DFT results

We ran DFT (r2SCAN) on the BaO6Te2(110) surface (Cmcm, orthorhombic) (O (out of BaO) termination above Te, 2 O, Ba (out of BaO) and 2 O, from the bulk band edges) and found that its IP is 5.99 eV.
We ran r2SCAN+rVV10 on the As2Ba6NP(011) surface (P21/c, monoclinic) (a half layer of Ba termination above BaAs, from the bulk band edges) and found that its IP is 2.35 eV.
We ran hybrid DFT (HSE06) on the CuLaO2(10-12) surface (P63/mmc, hexagonal) (a half layer of O termination above a half layer of O and CuO, from the bulk band edges) and found that its IP is 5.44 eV.
When Cu2O (Pn-3m) is measured, the ionisation energy is 5.15 eV (photoemission threshold). When the (110) facet of cuprite (Cu2O) (a half layer of Cu termination above CuO, from the bulk band edges) is calculated with hybrid DFT (HSE06), the IP is 5.13 eV.
When the O6Rh2Sr(10-10) surface (P-31m, trigonal) (a half layer of SrO2 termination above Rh, from the bulk band edges) is calculated with hybrid DFT (HSE06), the IP is 5.76 eV.
When the BaCuO2(001) surface (Cmcm, orthorhombic) (BaCuO2 termination above BaCuO2, pattern: 1 of 2 that end so, from the bulk band edges) is calculated with DFT (r2SCAN), the IP is 3.60 eV.
We ran r2SCAN+U+rVV10 on the (010) surface of CoCl2·H2O (Pna21) (ending in H over O, from the bulk band edges) and found that its IP is 7.75 eV.
When the SSe(010) surface (Fddd, orthorhombic) (S termination above 2 Se, from the bulk band edges) is calculated with r2SCAN+rVV10, the IP is 5.37 eV.
We ran r2SCAN+rVV10 on the Ga2GeNa2Se6(100) surface (Fdd2, orthorhombic) (Se termination above Na, from the bulk band edges) and found that its IP is 6.17 eV.
We ran hybrid DFT (HSE06) on the La2S2Te(01-11) surface (P-3m1, trigonal) (S termination above La, from the bulk band edges) and found that its IP is 5.67 eV.
When the Cl4Zr(010) surface (P2/c, monoclinic) (2 Cl termination above Zr, from the bulk band edges) is calculated with hybrid DFT (HSE06), the IP is 8.99 eV.
In experiments on SrTiO3 (cubic perovskite, Pm-3m), the ionisation energy is 7.5 eV ((001) face, photoelectron spectroscopy). We ran DFT (r2SCAN) on the (011) surface of SrTiO3 (Imma) (ending in SrO (out of SrO2) over O, from the bulk band edges) and found that its IP is 5.09 eV.
We ran hybrid DFT (HSE06) on the (100) surface of PdCrSbO6 (P42nm) (ending in 3 O over PdCrSb, from the bulk band edges) and found that its IP is 8.29 eV.
We ran hybrid DFT (HSE06) on the NiO6RuSr(021) surface (C2, monoclinic) (O termination above Ni, from the bulk band edges) and found that its IP is 6.56 eV.
When the Ba2F8Ru(20-1) surface (C2/m, monoclinic) (F termination above F and Ba, from the bulk band edges) is calculated with DFT (r2SCAN), the IP is 6.76 eV.
When the Mg2OS(101) surface (Pmmn, orthorhombic) (S termination above MgO, from the bulk band edges) is calculated with hybrid DFT (HSE06), the IP is 6.58 eV.
We ran r2SCAN+rVV10 on the vacancy-ordered double perovskite Cl6Rb2Zr(110) surface (a half layer of Cl termination above Rb2ZrCl2, from the bulk band edges) and found that its IP is 7.65 eV.
We ran r2SCAN+rVV10 on the (010) surface of BaAs2 (Pc) (ending in half a plane of Ba over 2 As, Ba and As, from the bulk band edges) and found that its IP is 3.07 eV.
When the ordered SiSe0.5S1.5(20-1) surface (Cm, monoclinic) (S termination above S and 2 Si, from the bulk band edges) is calculated with hybrid DFT (HSE06), the IP is 6.78 eV.
We ran DFT (r2SCAN) on the Al2GeSe(001) surface (I-42d, tetragonal) (a half layer of Al termination above GeSe, from the bulk band edges) and found that its IP is 5.81 eV.
We ran DFT (r2SCAN) on the O6Ru2Sr(10-11) surface (P-31m, trigonal) (2 O termination above Ru, from the bulk band edges) and found that its IP is 6.07 eV.
When the Cu2HgSe4Si(112) surface (I-42m, tetragonal) (2 Se termination above Se, from the bulk band edges) is calculated with hybrid DFT (HSE06), the IP is 5.80 eV.
We ran DFT (r2SCAN) on the Ba9Ge4O(100) surface (I4/m, tetragonal) (Ge termination above Ba, from the bulk band edges) and found that its IP is 2.71 eV.
We ran DFT (r2SCAN) on the hexagonal MoSi2(10-11) surface (Si termination above MoSi, from the bulk band edges) and found that its IP is 4.41 eV.
When the IrSSb(001) surface (Pca21, orthorhombic) (S termination above Ir, from the bulk band edges) is calculated with hybrid DFT (HSE06), the IP is 5.58 eV.
When the ordered GaAs0.25P0.75(110) surface (P-43m, cubic) (Ga2AsP termination above Ga2P2, from the bulk band edges) is calculated with DFT (r2SCAN), the IP is 5.39 eV.
We ran hybrid DFT (HSE06) on the F6GaY(100) surface (Fm-3m, cubic) (F termination above YGaF4, from the bulk band edges) and found that its IP is 11.82 eV.
We ran DFT (r2SCAN) on the K2NiF4-type O4Sr2Ti(001) surface (O termination above Sr, from the bulk band edges) and found that its IP is 4.08 eV.
We ran hybrid DFT (HSE06) on the GaLaOSe2(100) surface (Pca21, orthorhombic) (a half layer of O termination above Ga, from the bulk band edges) and found that its IP is 6.22 eV.
We ran r2SCAN+rVV10 on the As4Ca3In2(010) surface (Pnnm, orthorhombic) (Ca termination above As, from the bulk band edges) and found that its IP is 3.18 eV.
When the NiO10P2V2(010) surface (P21/c, monoclinic) (a half layer of O termination above V, from the bulk band edges) is calculated with hybrid DFT (HSE06), the IP is 7.23 eV.
When the Ba2HfS4(110) surface (I4/mmm, tetragonal) (a half layer of S termination above Ba2HfS2, from the bulk band edges) is calculated with hybrid DFT (HSE06), the IP is 6.25 eV.